Calculated properties

Mg2GaPN4 in Pmn21 was studied in HSE06, where its calculated bandgap energy equals 4.0 eV.

Experimentally, Ga1 In1 O5 Zn2 (P63/mmc) has a band gap of 3.16 eV (powder, diffuse reflectance). Ga1 In1 O5 Zn2 in P63/mmc was studied in DD-RSH-CAM with spin-orbit coupling, where its calculated bandgap energy equals 4.5 eV.

Within HSE06, In2 N2 Th1 in P3m1 is found to have a calculated bandgap energy of 0.6 eV.

Within r2SCANh, Ce1 O48 Po1 Sr23 Te7 in P-1 is found to have a calculated bandgap energy of 1.7 eV.

C3 Hf2 Li1 S6 Ti4 in C2/m was studied in r2SCAN, where its calculated bandgap energy equals 0.0 eV.

Experiment gives InS (Pnnm) a band gap of 1.9 eV (single crystal, 300 K, optical measurements). Within HSE06, InS in P63/mmc is found to have a calculated bandgap energy of 1.7 eV.

Within r2SCAN+rVV10, In4 Mg2 S7 Se1 in Cm is found to have a calculated bandgap energy of 1.3 eV.

O8 Se1 Si4 in P1 was studied in HSE06, where its calculated bandgap energy equals 2.8 eV.